Calculated properties

Pb3S2Te (I4/mmm)
functional: MACE-MPA-0 (machine-learned potential)
volume: 30.3 Å³/atom

Ni₁₂FeMn₃ (P4/mmm)
functional: PW91
remark: doubtful: it includes the strain energy of another functional's geometry
energy of formation: -0.08 eV/atom

perovskite ZnKF₃ (Pm3̄m), under uniaxial strain of +2% in the [001] direction
functional: PBE+D3
mean electron mass: 0.75 m_e

NbSnTiS₆ (Cm)
functional: r2SCAN
remark: doubtful: it includes the strain energy of another functional's geometry
energy of formation: -1.02 eV/atom

Zn₂Na₂CSe (P4mm), under uniaxial strain of -2.4% in the [001] direction
functional: HSE06@PBE
calculated smallest direct gap: 1.409 eV

MgTa2O6 (Cmmm)
functional: PBEsol
energy relative to the P42/mnm order: 51.11 meV/atom

SrSnS3 (Pnma), +4.5% uniaxial strain along [100], other dimensions held
functional: PBE+D3(BJ)
mean electron mass: 0.56 m_e

Al₇P₄As₂Sb (P1), at the lattice parameters of Ga₇P₄As₂Sb
functional: PBE
hole mass (harmonic mean over directions): 0.354 m_e

WTiO₅ (Pm)
functional: r2SCAN
calculated smallest direct gap: 1.888 eV

Ca2NF (P-3m1)
functional: PBE+D3(BJ)
mean electron mass: 0.38 m_e

SnZrPb₂O₆ (R3m), (0001) plane strained biaxially by -1.6%
functional: PBE
mean electron mass: 0.34 m_e

rhombohedral Bi₂Se₃ (R3̄m)
functional: MACE-MPA-0+D3(BJ) (machine-learned potential)
volume: 28.3 Å³/atom
experiment: volume = 28.38 Å³/atom (diffraction)